Computed values

Formula & Symmetry & System & expt. & Functional & Result \\
\hline
RhPt & P4/nmm, No. 129 & - & - & r2SCAN & unit-cell edge length a 2.729 Å; length of lattice vector c 7.793 Å \\
L10 NiFe & P4/mmm & In substituting for Fe, 1 in 16 & - & r2SCAN & unit-cell edge length a 2.535 Å; length of lattice vector c 3.549 Å; ⟨d_NN⟩ (dopant site, 12-fold coordination) 2.601 Å; change in cell volume per atom 2.171 % \\
LaZrNbN3 & P21/m, No. 11 & - & - & r2SCAN & unit-cell edge length a 5.786 Å; unit cell dimension b 3.331 Å; length of lattice vector c 8.584 Å; crystallographic density D_x 7.529 g cm⁻³; mean NN distance 2.254 Å; β (conventional cell) 103.3 deg \\
Na2ScSbS4 & P2/m, No. 10 & - & - & PBEsol & unit-cell edge length a 6.714 Å; unit cell dimension b 3.823 Å; length of lattice vector c 6.921 Å; crystallographic density D_x 3.359 g cm⁻³; mean NN distance 2.682 Å; β (conventional cell) 108.4 deg \\
Hf3FeRh2 & P4/mmm & - & - & PBEsol & unit-cell edge length a 3.193 Å; length of lattice vector c 9.578 Å \\
Sn3GeS3Se5 & Pm, No. 6 & chlorine-for-selenium substitution (site 1 of 5), 1/10 substitution & - & r²SCAN+D3(BJ) & unit-cell edge length a 6.419 Å; unit cell dimension b 3.720 Å; length of lattice vector c 12.26 Å; ⟨d_NN⟩ (dopant site, 3-fold coordination) 2.755 Å; change in cell volume per atom 0.360 % \\
In4Ga2AsSb5 & P3m1, No. 156 & - & - & r2SCAN & unit-cell edge length a 4.472 Å; length of lattice vector c 22.17 Å \\
Ti2Rh6B & Fm-3m, No. 225 & - & a = 7.819 Å (single crystal, single-crystal structure refinement) & r2SCAN & unit-cell edge length a 7.835 Å; crystallographic density D_x 9.997 g cm⁻³; mean NN distance 2.189 Å; minimum atomic pair distance r_min 2.023 Å \\
L12 Pd3Fe & Pm-3m, No. 221 & - & a = 3.854 Å (AuCu3 type, 296 K, partially ordered, 12% Pd on Fe sites, X-ray powder diffraction) & PBEsol & unit-cell edge length a 3.827 Å; crystallographic density D_x 11.11 g cm⁻³; mean NN distance 2.706 Å; mean nearest-neighbour (NN) distance of palladium for a coordination number of 12 2.706 Å \\
Sc5Ir3 & P-1 & Hf substituting for Sc (site 2 of 3), 1 in 20 & - & r2SCAN & unit-cell edge length a 5.855 Å; unit cell dimension b 7.446 Å; length of lattice vector c 7.842 Å; ⟨d_NN⟩ (dopant site, 5-fold coordination) 2.753 Å; change in cell volume per atom 0.013 % \\
InSiS3 & P-31m & - & - & HSE06+D3 & unit-cell edge length a 6.188 Å; length of lattice vector c 6.702 Å; crystallographic density D_x 3.572 g cm⁻³; mean NN distance 2.235 Å; mean nearest-neighbour (NN) distance of indium for a coordination number of 6 2.659 Å \\
In4Ga4Se7Te & Pm, No. 6 & lead-for-indium substitution (site 1 of 4), 1/8 substitution & - & r²SCAN+D3(BJ) & unit-cell edge length a 6.852 Å; unit cell dimension b 3.943 Å; length of lattice vector c 16.68 Å; ⟨d_NN⟩ (dopant site, 4-fold coordination) 2.809 Å; change in cell volume per atom 1.158 % \\
MgPb3S4 & C2/m & As substituting for S (site 4 of 5), 1 in 24 & - & PBEsol & unit-cell edge length a 6.987 Å; unit cell dimension b 4.027 Å; length of lattice vector c 26.99 Å; ⟨d_NN⟩ (dopant site, 6-fold coordination) 2.843 Å; change in cell volume per atom 0.319 % \\
PbSnSeTe & P2/m, No. 10 & sulfur-for-tellurium substitution (next to 2 Pb and 4 Sn), 6.25% S-doped & - & r2SCAN & unit-cell edge length a 7.673 Å; unit cell dimension b 4.446 Å; length of lattice vector c 7.681 Å; ⟨d_NN⟩ (dopant site, 6-fold coordination) 3.045 Å; change in cell volume per atom -0.011 % \\
BiSbSe2Te & R3m, No. 160 & - & a = 4.16, c = 29.41 Å (powder XRD of crushed crystals) & r²SCAN+D3(BJ) & unit-cell edge length a 4.174 Å; length of lattice vector c 29.61 Å \\
In5AlP4As2 & Pm, No. 6 & - & - & r2SCAN & unit-cell edge length a 5.898 Å; unit cell dimension b 4.171 Å; length of lattice vector c 12.50 Å \\
Ba2Cu2SSe2 & C2/m, No. 12 & magnesium-for-copper substitution, 1/8 substitution & - & r2SCAN & unit-cell edge length a 12.41 Å; unit cell dimension b 4.180 Å; length of lattice vector c 7.813 Å; ⟨d_NN⟩ (dopant site, 6-fold coordination) 2.681 Å; change in cell volume per atom 1.428 % \\
Sb4S3SeTe2 & Cm, No. 8 & tin-for-antimony substitution (next to 6 Te), 1/12 substitution & - & rVV10 & unit-cell edge length a 7.192 Å; unit cell dimension b 4.111 Å; length of lattice vector c 19.41 Å; ⟨d_NN⟩ (dopant site, 6-fold coordination) 3.105 Å; change in cell volume per atom 0.336 % \\
pyrite PtP2 & - & tellurium-for-phosphorus substitution, 1/32 substitution & - & r2SCAN & unit-cell edge length a 5.756 Å; ⟨d_NN⟩ (dopant site, 4-fold coordination) 2.519 Å; change in cell volume per atom 1.738 % \\
Mg3Cd3S2Se4 & P3m1, No. 156 & arsenic-for-sulfur substitution (next to 4 Mg), 1/8 substitution & - & r2SCAN & unit-cell edge length a 4.243 Å; length of lattice vector c 20.46 Å; ⟨d_NN⟩ (dopant site, 4-fold coordination) 2.624 Å; change in cell volume per atom 0.818 % \\
In5GaP5As & Cm & Se substituting for P (site 5 of 5), 1 in 15 & - & r2SCAN & unit-cell edge length a 15.36 Å; unit cell dimension b 4.193 Å; length of lattice vector c 9.897 Å; ⟨d_NN⟩ (dopant site, 4-fold coordination) 2.692 Å; change in cell volume per atom 1.504 % \\
Mg2Hf2Pt3 & R-3m, No. 166 & zirconium-for-hafnium substitution, 1/8 substitution & - & r2SCAN & unit-cell edge length a 4.604 Å; length of lattice vector c 21.68 Å; ⟨d_NN⟩ (dopant site, 13-fold coordination) 3.048 Å; change in cell volume per atom 0.171 % \\
TaIr & I41/amd, No. 141 & titanium-for-tantalum substitution, 1/18 substitution & - & r2SCAN & unit-cell edge length a 3.895 Å; length of lattice vector c 8.366 Å; ⟨d_NN⟩ (dopant site, 12-fold coordination) 2.810 Å; change in cell volume per atom -0.338 % \\
KRbCl4F2 & P4/mmm & - & - & HSE06 & unit-cell edge length a 3.895 Å; length of lattice vector c 7.031 Å; crystallographic density D_x 2.369 g cm⁻³; mean NN distance 2.321 Å; mean nearest-neighbour (NN) distance of rubidium for a coordination number of 4 2.754 Å; mean nearest-neighbour (NN) distance of potassium for a coordination number of 4 2.754 Å \\